DFT results

When Ti5GeSb2 (#140) is calculated with r2SCAN meta-GGA, the formation energy from the elements is -0.66 eV per atom.

When MgTi11B24 (#166) is calculated with r2SCAN meta-GGA, the shear modulus G is 262 GPa and the elastic modulus (E) is 583 GPa.

When CuAu (Imma) is calculated with r2SCAN meta-GGA, the calculated bandgap energy is 0.00 eV.

When ZrAg2 (I4/mmm) is calculated with r2SCAN meta-GGA, the largest local moment is 0.37 μ_B, the spontaneous magnetization is 0.00 T, the absolute value of the spin polarization at EF is 0.00 % and the energy change from FM to the most stable non-FM ordering is -5.9 meV per magnetic atom.

We ran r2SCAN meta-GGA on the (001) facet of La6Sn3O2 (#139) and found that its non-dissociative NH3 adsorption energy with the r2SCAN functional is -0.82 eV.

When TaNi9Sb2 (#123) is calculated with r2SCAN meta-GGA, the formation energy from the elements is -0.17 eV per atom.

When NiHfBr6 (#163) is calculated with r2SCAN+rVV10, the density ρ is 5.28 g/cm3, the energy above the convex hull of competing phases is 1 meV/atom and the cohesive energy of the solid is 3.80 eV per atom.

When Ag8Ga(BC4N4)7(CN)4 (#146) (treated as non-magnetic) is calculated with r2SCAN meta-GGA, the formation energy from the elements is 0.32 eV per atom.

We ran r2SCAN+rVV10, with faces that a learned potential relaxed and DFT didn't on Sc5Te3 (#193) and found that its E_f (5 nm NP, from slabs relaxed by MLIP, not DFT) is -0.795 eV per atom.

We ran r2SCAN+rVV10 on Zr3BiTe (P21/m) and found that its net magnetic moment μ is 0.00 μ_B/atom.

We ran HSE06 hybrid DFT on SrZn2O3 (Pmn21) and found that its calculated smallest direct band-gap energy Eg,dir is 3.25 eV, its density ρ is 5.31 g/cm3 and its energy above the convex hull of competing phases is 62 meV/atom.

When the (100) surface of Co2FePb (Fm-3m) is calculated with r2SCAN meta-GGA, the electron work function is 4.05 eV.

When the (110) facet of Fe3Ge (#225) is calculated with r2SCAN meta-GGA, the electron work function is 4.62 eV.

We ran r2SCAN meta-GGA on the (011) facet of MnP-type rhodium monosilicide and found that its electron work function is 4.74 eV.

When the (015) facet of Pd4Ag3 (#71) is calculated with r2SCAN meta-GGA, the surface energy γ is 1.36 J m⁻².

When Mg6Ni (#2) is calculated with r2SCAN meta-GGA, the formation energy from the elements is -0.02 eV per atom.

We ran r2SCAN meta-GGA on the (111) facet of Pd6CuSb (#225) and found that its surface energy γ is 1.26 J m⁻².

When ordered Hf0.75Zr0.25O2 (#2) is calculated with r2SCAN meta-GGA, the formation energy from the elements is -3.79 eV per atom.

We ran r2SCAN meta-GGA on Li2CaPt3 (#191) and found that its cell volume per atom is 16.6 Å³ per atom.

We ran DD-r2SCANH with spin-orbit coupling on CuAu-I Ga0.5Al0.5As and found that its Eg^dir − Eg (DD-r2SCANH) is 0.11 eV.

We ran r2SCAN meta-GGA on BaAs2O6 (#15) and found that its density ρ is 4.95 g/cm3, its energy above the convex hull of competing phases is 14 meV/atom and its cohesive energy of the solid is 4.63 eV per atom.

We ran r2SCAN meta-GGA on a neutral N-site vacancy (VN) in Zr8In4CN3 (#164) (nitrogen chemical potential at its upper limit) and found that its defect formation energy is 4.46 eV.

We ran r2SCAN meta-GGA on the (010) surface of Mn2Fe3Al4 (C2/m) and found that its surface energy γ is 1.76 J m⁻².

We ran r2SCAN+rVV10 on Sc6WO12 (#148) and found that its net magnetic moment μ is 0.00 μ_B/atom.

When RbSr2BiO5 (#71) is calculated with r2SCAN meta-GGA, the density ρ is 5.88 g/cm3, the energy above the convex hull of competing phases is -25 meV/atom and the cohesive energy of the solid is 4.41 eV per atom.

When the (001) surface of MgZr2Cu (P4mm) is calculated with PET-MAD, on structures that it relaxed and DFT didn't (remark: on the Cu side of (001), next to Cu and Zr), the co-adsorption energy of neighbouring H2 fragments from a machine-learning interatomic potential at its own optimised geometries is -1.18 eV.

When Dy6MoO12 (#148) is calculated with HSE06 hybrid DFT (remark: 4f levels left out), the calculated smallest direct band-gap energy Eg,dir is 3.58 eV and the calculated band gap including spin-orbit coupling is 3.50 eV.

We ran G0W0 with spin-orbit coupling on InGaS3 (#169) and found that its calculated bandgap energy is 3.50 eV. As measured, it has a band gap of 2.73 eV (imaging spectroscopic ellipsometry).

When Bi6WO12 (#148) is calculated with r2SCAN+rVV10, the net magnetic moment μ is 0.00 μ_B/atom.

When C4H6O5N6 (#4) is calculated with r2SCAN+rVV10, the shear modulus G is 7 GPa and the elastic modulus (E) is 19 GPa.

When CaMnSi (P4/nmm) is calculated with r2SCAN meta-GGA, the cell volume per atom is 20.7 Å³ per atom. Experimentally, it has a volume of 20.82 Å³/atom (diffraction).

We ran r2SCAN meta-GGA on Zn7Si9Sb16 (#81) and found that its net magnetic moment μ is 0.00 μ_B/atom.